First-principles data

[PBE] hexagonal Y2OTe2 (#187): formation energy = -1.90 eV/atom
[PBE] BaCdPF (P4/nmm): formation energy = -1.84 eV/atom
[PET-OMat-S (machine-learned potential)] rhombohedral AgGaTe2 (#166): formation energy = -0.14 eV/atom [expt.: AgGaTe2 (I-42d): formation enthalpy -140.2 kJ/mol]
[MACE-MPA-0+D3(BJ) (machine-learned potential)] CdBeSeTe (P3m1): formation energy = -0.27 eV/atom
[PET-OMat-S (machine-learned potential)] monoclinic Ag3Cu3Sn2 (#6): formation energy = 0.04 eV/atom
[PBE+D3(BJ)] trigonal HfSeTe (#156): formation energy = -1.07 eV/atom
[LDA] tetragonal Ba2GaFeO4F2 (#139): formation energy = -2.68 eV/atom
[PET-OMat-S (machine-learned potential)] monoclinic Sn3N2P2 (#11): formation energy = 0.28 eV/atom
[LDA] orthorhombic VMo3P4 (#25) (remark: doubtful: it includes the strain energy of another functional's geometry): formation energy = -0.81 eV/atom
[r²SCAN] trigonal Ta3Nb5C8 (#156): formation energy = -0.27 eV/atom
[optB86b-vdW] TcO2 (I41/amd): formation energy = -1.35 eV/atom [expt.: TcO2 (P21/c): formation enthalpy -431 kJ/mol]
[PBE] γ-Mg2SiO4: formation energy = -2.77 eV/atom [expt.: formation enthalpy -2130 kJ/mol (298.15 K)]
[MACE-MPA-0 (machine-learned potential)] cubic FeTe (#225) (remark: not the ground state; doubtful: it includes the strain energy of another functional's geometry): formation energy = 0.32 eV/atom
[rev-vdW-DF2] monoclinic AlIn2N3 (#12): formation energy = 0.00 eV/atom
[SevenNet-l3i5 (machine-learned potential)] ZrTi2Cr2N5 (R3m): formation energy = -1.13 eV/atom
[PBEsol] SrCaTi2O6 (Imm2) (remark: doubtful: it includes the strain energy of another functional's geometry): formation energy = -3.22 eV/atom